First-principles data

1. triclinic C6H11BrN2O in P-1, #2: hybrid DFT (HSE06) theoretical minimum direct band gap 3.93 eV, theoretical band gap with SOC 3.85 eV
2. triclinic K2B10O14(OH)4·H2O in P-1, #2: DFT (r2SCAN) theoretical minimum direct band gap 6.64 eV
3. monoclinic MnAlW2O8 in Pc, #7: r²SCAN+U theoretical minimum direct band gap 1.63 eV, theoretical band gap with SOC 1.49 eV
4. rhombohedral Na3NiRh3S8 in R-3m, #166: hybrid DFT (HSE06) theoretical minimum direct band gap 1.34 eV, theoretical band gap with SOC 1.33 eV
5. orthorhombic Ca3Br5Cl in Cmmm, #65: hybrid DFT (HSE06) theoretical minimum direct band gap 5.82 eV, theoretical band gap with SOC 5.80 eV
6. triclinic FeIn2TiO6 in P1, #1: hybrid DFT (HSE06) theoretical minimum direct band gap 1.87 eV
7. triclinic Zn2Mn9O13 in P-1, #2: hybrid DFT (HSE06) theoretical minimum direct band gap 1.21 eV
8. monoclinic FeTiO3 in Cc, #9: hybrid DFT (HSE06) theoretical minimum direct band gap 2.31 eV
9. cubic NiThF6 in Fm-3m, #225: r²SCAN+U theoretical minimum direct band gap 5.57 eV, theoretical band gap with SOC 5.53 eV
10. monoclinic Pb3Zr2TiO9 in Cm, #8: hybrid DFT (HSE06) theoretical minimum direct band gap 3.93 eV, theoretical band gap with SOC 3.70 eV, theoretical smallest same-k valence-to-conduction gap with SOC 3.70 eV
11. triclinic Fr3BiO4 in P-1, #2: r²SCAN+rVV10 theoretical minimum direct band gap 1.87 eV, theoretical band gap with SOC 1.82 eV, theoretical smallest same-k valence-to-conduction gap with SOC 1.86 eV
12. tetragonal Li2PrTbO2Se2 in P4mm, #99: hybrid DFT (HSE06) (remark: 4f levels left out) theoretical minimum direct band gap 3.51 eV
13. triclinic LiTl2VBr6 in P-1, #2: hybrid DFT (HSE06) theoretical minimum direct band gap 2.72 eV, theoretical band gap with SOC 2.58 eV
14. orthorhombic C5H6ClN3O in Pnma, #62: hybrid DFT (HSE06) theoretical minimum direct band gap 5.24 eV, theoretical band gap with SOC 5.22 eV
15. monoclinic RbAgPuSe2S in P21/m, #11: hybrid DFT (HSE06) theoretical minimum direct band gap 0.73 eV
16. Cs2Rb3PuO6 in C2/m: r²SCAN+U theoretical minimum direct band gap 2.43 eV, theoretical band gap with SOC 1.94 eV
17. monoclinic Mg2Hg2RuO6 in C2/m, #12: hybrid DFT (HSE06) theoretical minimum direct band gap 2.35 eV
18. tetragonal Na2LiTaSe4 in P-42m, #111: r²SCAN+rVV10 theoretical minimum direct band gap 3.09 eV, theoretical band gap with SOC 2.88 eV
19. cubic InVF3 in Pm-3m, #221: hybrid DFT (HSE06) theoretical minimum direct band gap 2.28 eV
20. monoclinic Rb3K2InI6 in C2/m, #12: hybrid DFT (HSE06) theoretical minimum direct band gap 3.72 eV, theoretical band gap with SOC 3.62 eV, theoretical smallest same-k valence-to-conduction gap with SOC 3.62 eV
21. orthorhombic EuBi2S4 in Pnma, #62: DFT (r2SCAN) theoretical minimum direct band gap 0.07 eV, theoretical band gap with SOC 0.00 eV
22. rhombohedral KRhF6 in R-3, #148: hybrid DFT (HSE06) theoretical minimum direct band gap 2.09 eV
23. orthorhombic Li2CuCl3 in Imm2, #44: hybrid DFT (HSE06) theoretical minimum direct band gap 4.16 eV, theoretical band gap with SOC 4.13 eV
24. triclinic C32H28Co3N6O10 in P-1, #2: hybrid DFT (HSE06) theoretical minimum direct band gap 3.06 eV
25. tetragonal KLiAgPS4 in I-4, #82: DFT (r2SCAN) theoretical minimum direct band gap 2.23 eV
26. C9H19AlN2 in Pmmn: hybrid DFT (HSE06) theoretical minimum direct band gap 3.28 eV, theoretical band gap with SOC 3.25 eV
27. CsRu(SO4)2 in R-3: hybrid DFT (HSE06) theoretical minimum direct band gap 2.72 eV
28. C13H12O4 in P21: hybrid DFT (HSE06) theoretical minimum direct band gap 4.03 eV, theoretical band gap with SOC 3.78 eV
29. 21H-SiC in P3m1, #156: hybrid DFT (HSE06) theoretical minimum direct band gap 3.70 eV, theoretical band gap with SOC 2.49 eV; vs lab value: SiC (cubic, F-43m): smallest direct gap 6.0 eV (300 K); SiC (phase not stated): band gap 2.3 eV (298 K, one of two polymorphs)
30. ScInCl4 in Pbcn: r²SCAN+rVV10 theoretical minimum direct band gap 2.77 eV
31. CsSnIBr2 in P4/mmm: hybrid DFT (HSE06) theoretical minimum direct band gap 0.47 eV, theoretical band gap with SOC 0.21 eV, theoretical smallest same-k valence-to-conduction gap with SOC 0.21 eV; vs lab value: CsSnIBr2 (alloy, Pm-3m): band gap 1.65 eV (optical absorption onset)
32. monoclinic Cs2Sc2TiS6 in C2/m, #12: hybrid DFT (HSE06) theoretical minimum direct band gap 2.29 eV, theoretical band gap with SOC 1.94 eV